Calculated properties

r²SCAN predicts that EuOS (Cmce) has a volume of 17.9 Å³ per atom.
r2SCAN+U gives K₂CoF₆ (Fm3̄m) a volume of 14.6 Å³ per atom.
r²SCAN predicts that CaFe₂O₅ (C2/c) has a volume of 11.5 Å³ per atom.
r²SCAN predicts that K2NiF4-type SrLaCoO₄ (I4mm) has a volume of 12.7 Å³ per atom.
r²SCAN gives ZnIn₂SnN₄ (I4̄2m) a volume of 14.5 Å³ per atom.
r²SCAN predicts that Li₂AgF₆ (P4₂/mnm) has a volume of 11.2 Å³ per atom.
r²SCAN predicts that PbZrO4 (I41/a) has a volume of 12.2 Å³ per atom.
r2SCAN+rVV10 gives Mg₂NiH₄ (dimagnesium nickel tetrahydride) (P2₁3) a volume of 9.5 Å³ per atom. Measurements on Mg2NiH4 (C2/m) find a volume of 9.81 Å³/atom (diffraction).
r2SCAN+rVV10 predicts that NbSe₂Cl₂ (C2/m) has a volume of 23.4 Å³ per atom. In the lab, NbSe2Cl2 (P-1) shows a volume of 23.68 Å³/atom (diffraction).
r2SCAN+rVV10 gives Bi₂(PO₄)Cl₃ (P2₁/m) a volume of 19.3 Å³ per atom.
r²SCAN predicts that ordered Sr₀.₅Ca₁.₅Pb (Pn3̄m) has a volume of 38.3 Å³ per atom.
r²SCAN predicts that Hf₂Fe₃Co₃B₄ (P6/mmm) has a volume of 10.3 Å³ per atom.
r2SCAN+U predicts that BaCoF₆ (R3̄m) has a volume of 13.6 Å³ per atom.
r2SCAN+U predicts that TiSnF₆ (R3̄) has a volume of 15.8 Å³ per atom.
r²SCAN predicts that G-phase Zr₆Ni₇Al₁₆ has a volume of 15.0 Å³ per atom.
GGA-PBE gives HB₃O₅ (Cmc2₁) a volume of 7.2 Å³ per atom.